{"formula": "germanium(II) selenide", "sg": "Cmcm", "case": "(010) face", "xc": "r²SCAN+D4", "work function [eV]": 4.76, "experiment": "GeSe (Pnma): work function 5.27 eV (photoemission)"}
{"formula": "AcFeO3", "sg": "Pm-3m", "case": "(110) face", "xc": "r²SCAN+U", "ionisation energy [eV]": 5.76}